Computed values

SG4 gives Mg3Cu4Al (I4/mmm) a density of states within about 0.2 eV of the Fermi level of 0.239 states/eV per atom.
vdW-DF2 gives C15H15N3O2 (P-1) (at 3 GPa) a hole mass (harmonic mean over directions) of 2.304 m_e.
HSE06 predicts that Ti3Pd4 (I4/mmm) has a calculated band gap of 0.00 eV.
HSE06 predicts that CoPd2Zn (P4mm) (+0.75% biaxial strain in the (001) plane) has a density of states within about 0.2 eV of the Fermi level of 0.419 states/eV per atom, a spin polarisation near the Fermi level of -42.99 % and a largest spin moment on one atom of 2.252 μB.
MACE-MPA-0 (machine-learned potential) predicts that Cd2SnPbP3Bi (P1) (remark: without LO-TO splitting) has a highest zone-center phonon frequency of 291 cm-1.
MACE-MPA-0 (machine-learned potential) predicts that Ag2ZnSnS4 (P-42c) has a formation energy of -0.39 eV/atom.
r2SCAN gives Au2InGaTe4 (I-42m) a volume of 31.7 Å³/atom.
HSE06 predicts that PbHg2S3 (P3m1) has a mean electron effective mass of 0.20 m_e.
r2SCAN predicts that BaCaBiBr (R-3m) (-4.5% uniaxial strain along [1-100]) has a lattice constant a of 5.152 Å, a lattice constant c of 39.83 Å, a density of 4.920 g/cm³, a mean distance to the nearest neighbour of 3.201 Å, a shortest distance from Bi to its first shell of neighbours of 3.155 Å and a longest distance from Bi to its first shell of neighbours of 3.778 Å.
r2SCAN gives rosiaite-type lead metaantimonate (-1.5% biaxial strain in the (0001) plane) a lattice constant a of 5.238 Å, a lattice constant c of 5.501 Å, a density of 6.945 g/cm³, a mean distance to the nearest neighbour of 2.051 Å, a shortest distance from Sb to its first shell of neighbours of 1.987 Å and a longest distance from Sb to its first shell of neighbours of 1.987 Å. In the lab, unstrained PbSb2O6 (P-31m) shows a = 5.301, c = 5.379 Å (diffraction).
r2SCAN gives Nb5MoCo4 (P4/mmm) (remark: doubtful: a missing or small moment may come from starting with too little spin, or none) a density of states within about 0.2 eV of the Fermi level of 1.061 states/eV per atom.
PBEsol predicts that Au6AgAl2 (Fmmm) has a formation energy of -0.24 eV/atom.
r2SCAN+SOC gives Ti2Co3NiSiGe3 (P1) a density of states within about 0.2 eV of the Fermi level of 0.698 states/eV per atom.
LDA predicts that Ti4C3O (R-3m) (remark: doubtful: it includes the strain energy of another functional's geometry) has a formation energy of -1.47 eV/atom.
PBEsol gives Ti2Ni4SnGa (P4/mmm) a formation energy of -0.39 eV/atom.
DD-r2SCANH+SOC predicts that NaAlS2 (R-3m) has a calculated band gap of 2.63 eV.
HSE06 predicts that Sc3Ni4Zn2 (C2/m) has a volume of 14.9 Å³/atom.
r2SCAN predicts that Ta4Ti5 (I4/mmm) has a density of 10.12 g/cm³, a mean distance to the nearest neighbour of 2.802 Å, a lattice constant a of 9.642 Å, a lattice constant c of 3.398 Å and a mean distance from the Ti site to its 8 nearest neighbours of 2.855 Å.
PET-OMat-S (machine-learned potential) predicts that Li2CoCrO4 (C2/m) (+0.5% uniaxial strain along [001]) has a volume of 8.7 Å³/atom.
vdW-DF2 gives Sr2LuFeO6 (Fm-3m) a volume of 13.6 Å³/atom.
PBEsol gives vacancy-ordered double perovskite rubidium hexachlorotellurate a volume of 29.0 Å³/atom. Measurements on it find a volume of 29.77 Å³/atom (diffraction).
HSE06 gives Ti2Fe2Ir2SnAl (P-4m2) (-2% uniaxial strain along [110]) a calculated band gap of 0.00 eV.
HSE06 gives TaCoIrNi (Pmmm) a density of states within about 0.2 eV of the Fermi level of 0.225 states/eV per atom, a spin polarisation near the Fermi level of 26.29 % and a largest spin moment on one atom of 1.516 μB.
PBEsol gives BaSrScFeO6 (F-43m) (remark: not the ground state; without LO-TO splitting) a highest zone-center phonon frequency of 747 cm-1.